Computed values

* RbBeVS4 in I-4, no. 82: r2SCAN+rVV10 enthalpy of formation -1.16 eV per atom
* Mn2Os in Pnma: r2SCAN meta-GGA enthalpy of formation -0.06 eV per atom
* Ba2Pd3Zn14 in R-3m: r2SCAN meta-GGA volume 17.5 Å^3/atom
* KAlCr2O8 in R-3, no. 148: r2SCAN meta-GGA volume 13.4 Å^3/atom
* Ba2SiP4 in I-42d, no. 122: HSE06 hybrid DFT theoretical energy gap 1.57 eV
* TiVN2 in Fd-3m, no. 227: r2SCAN meta-GGA calculated density 5.67 g/cm3, formation energy with respect to competing phases 36 meV/atom, cohesive energy 6.35 eV per atom, electronic DOS g(EF) 0.27 per eV per atom
* Cs2AgAuO2 in Fmmm, no. 69: r2SCAN meta-GGA enthalpy of formation -0.92 eV per atom
* YOBr in P4/nmm: r2SCAN+rVV10 total magnetic moment per atom 0.00 μ_B/atom
* zinc rhodium oxide spinel: HSE06 hybrid DFT theoretical min. direct gap 2.92 eV; vs observed: band gap = 2.2 eV (spinel, approximate value)
* Ca2Fe2IrO8 in C2, no. 5: r2SCAN meta-GGA maximum local moment m_max 3.81 μ_B, magnetisation μ0M 0.00 T, energy by which FM order is favored over the best competing order -21 meV per magnetic atom
* rock-salt rubidium iodide in Fm-3m, no. 225: r2SCAN meta-GGA electronic dielectric permittivity εel (r2SCAN meta-GGA) 2.70; vs observed: electronic permittivity = 2.63 (NaCl structure, square of refractive index)
* SiF4 (silicon tetrafluoride) in I-43m, no. 217: HSE06 hybrid DFT theoretical energy gap 10.31 eV
* HgPtO2 in P21/c: r2SCAN+D4 volume 14.8 Å^3/atom
* KFeO2 (potassium ferrite) in I-42d, no. 122: HSE06 hybrid DFT theoretical min. direct gap 4.73 eV, calculated density 3.31 g/cm3
* Zr2N2S in P-3m1, no. 164: r2SCAN+rVV10 G 87 GPa, Young's modulus of elasticity 223 GPa
* ordered Rb0.2Li0.8F in P4/nmm, no. 129: r2SCAN0 theoretical min. direct gap 11.34 eV, calculated density 3.34 g/cm3, formation energy with respect to competing phases 36 meV/atom
* LiBF4 in I41/amd: HSE06 hybrid DFT theoretical min. direct gap 11.58 eV
* CsB3H8 (cesium octahydrotriborate) in Cmcm, no. 63: r2SCAN meta-GGA enthalpy of formation -0.28 eV per atom
* CaCo2O4 in P2/m, no. 10, no spin: r2SCAN+U volume 10.6 Å^3/atom
* SrLu2ThO6 in P-3m1: r2SCAN meta-GGA enthalpy of formation -3.67 eV per atom
* SbBr2F in Pnma, no. 62: r2SCAN+D4 volume 29.0 Å^3/atom
* CrFeB2 in I41md: DFT (PBE) volume 8.2 Å^3/atom
* BaIrF6 in R-3m: DFT (PBE) volume 15.5 Å^3/atom; vs observed: BaIrF6 (R-3): volume = 14.38 Å³/atom (293 K, diffraction)
* ScZrN2 in P4/mmm, no. 123: r2SCAN meta-GGA formation energy with respect to competing phases -7 meV/atom, electronic DOS g(EF) 0.21 per eV per atom